Computed values

Q: What does DFT (LDA) give for CsCl-type NiGa (-3% (110) biaxial strain)?
A: The atomic volume is 11.2 Å³ per atom.
In experiments on unstrained NiGa (Pm-3m), the volume is 12.02 Å³/atom (diffraction).

Q: What does AM05 give for Zn4S3Se [P3m1, #156]?
A: The atomic volume is 20.5 Å³ per atom.

Task: estimate the DFT-PBEsol result for SiGe [Imm2].
Answer: atomic volume 21.3 Å³ per atom

Task: estimate the DFT-PBE result for Ba2IrO4 [I4/mmm, #139].
Answer: atomic volume 15.7 Å³ per atom

Task: estimate the optB88-vdW result for WSSe [R3m].
Answer: atomic volume 19.8 Å³ per atom

Task: estimate the SevenNet-0 (machine-learned potential) result for MoSnS4 [Cmmm, #65] (under an applied pressure of 3 GPa).
Answer: atomic volume 21.2 Å³ per atom

Q: What does DFT-PBEsol give for TiGeSiO6 [P2, #3] (-3.6% uniaxial deformation along [001])?
A: The atomic volume is 16.5 Å³ per atom.

Task: estimate the PET-OMat-S (machine-learned potential) result for CdZnO2 [R3m, #160] (under an applied pressure of 8 GPa).
Answer: atomic volume 13.6 Å³ per atom